DFT results

PET-MAD-S 1.6 (machine-learned potential) gives ordered Hg0.4Mg0.6S0.8Se0.2 (space group #160) a bulk modulus B of 54 GPa. PET-OMat-S (machine-learned potential) predicts that Cs2NaGaCl6 (space group #123) has a bulk modulus B of 16 GPa. EAM (force field) predicts that Fe6CoPt5 (space group P4/mmm) has a bulk modulus B of 188 GPa. PET-OMAD-S (machine-learned potential) predicts that ordered PtPdGe0.5Si1.5 (space group #6) has a bulk modulus B of 164 GPa. MACE-MPA-0 (machine-learned potential) predicts that Sc5N4P (space group #166) has a bulk modulus B of 163 GPa. PBEsol gives lead metastannate (space group #221) (with the lattice vectors of PbTiO3) a bulk modulus B of 272 GPa. PET-OMAD-S (machine-learned potential) gives rocksalt tantalum carbide a bulk modulus B of 307 GPa. As measured, it has a bulk modulus of 283 GPa (rock salt, single crystal, from measured single-crystal elastic constants). MACE-MPA-0 (machine-learned potential) predicts that TmLi2In (space group Fm-3m) has a bulk modulus B of 51 GPa. PET-OMat-S (machine-learned potential) gives ordered Mg0.75Cd0.25Ge0.5Si0.5N2 (space group #1) a bulk modulus B of 154 GPa. PET-OMat-S (machine-learned potential) gives Pb4Te3Se (space group R3m) a bulk modulus B of 30 GPa. SevenNet-0 (machine-learned potential) predicts that LaZnGa (space group #187) has a bulk modulus B of 53 GPa. MACE-MPA-0 (machine-learned potential) gives Ca4SbAs (space group I4mm) a bulk modulus B of 33 GPa. PBEsol gives PdNi (space group #164) a bulk modulus B of 207 GPa. PET-MAD-S 1.6 (machine-learned potential) gives GaAlP2 (space group P-4m2) a bulk modulus B of 79 GPa. PET-MAD-S 1.6+D3(BJ) (machine-learned potential) gives In4AlAs5 (space group R3m) a bulk modulus B of 61 GPa. MEAM (force field) predicts that MnFe2Ni9 (space group #164) has a bulk modulus B of 182 GPa. PET-OMat-S (machine-learned potential) gives CrVSb2 (space group #164) a bulk modulus B of 65 GPa. PET-MAD-S 1.6 (machine-learned potential) gives ordered GeSSe0.25Te0.75 (space group #160) a bulk modulus B of 34 GPa. CHGNet 0.3.0 (machine-learned potential) predicts that niobium phosphide (space group #109) has a bulk modulus B of 159 GPa. Experimentally, NbP (I41md) has a bulk modulus of 207 GPa (synchrotron XRD in a diamond anvil cell). PBE gives B2 FeCo (space group Pm-3m) a bulk modulus B of 191 GPa. In experiments on it, the bulk modulus is 188 GPa (300 K). PBEsol predicts that Cs2Te3 (space group #36) has a bulk modulus B of 15 GPa. PET-OMAD-S (machine-learned potential) gives ordered Ta0.5Nb0.5Sb (space group #44) a bulk modulus B of 140 GPa. LDA gives hcp indium (space group #194) (initially HCP) a bulk modulus B of 49 GPa. Experiment gives In (fct, I4/mmm) a bulk modulus of 41.1 GPa. PBE predicts that WC-type NbN (space group P-6m2) has a bulk modulus B of 314 GPa. When NbN (hexagonal epsilon-NbN, P63/mmc) is measured, the bulk modulus is 373.3 GPa (ceramic, 300 K, ultrasonic interferometry). PBEsol predicts that MgCd2ZnS4 (space group Pm) has a bulk modulus B of 63 GPa. PET-OMat-S (machine-learned potential) predicts that RuNi2Si6 (space group #71) has a bulk modulus B of 159 GPa. PBE predicts that wurtzite indium nitride (space group #186) has a bulk modulus B of 121 GPa. As measured, it has a bulk modulus of 125.5 GPa (wurtzite, fitted with unusually high pressure derivative 12.7, angle-dispersive X-ray diffraction). r2SCAN predicts that zincblende zinc selenide has a bulk modulus B of 66 GPa. As measured, it has a bulk modulus of 64 GPa. MACE-MPA-0 (machine-learned potential) gives CsPd2O3 (space group #166) a bulk modulus B of 52 GPa. PBEsol predicts that CaAl2Si2-type BaCd2As2 (space group #164) has a bulk modulus B of 52 GPa. SevenNet-l3i5+D3(BJ) (machine-learned potential) predicts that HgZnSSe (space group R3m) has a bulk modulus B of 56 GPa. PET-OMAD-S (machine-learned potential) gives ordered MgGe0.5Si0.5N2 (space group #4) a bulk modulus B of 162 GPa.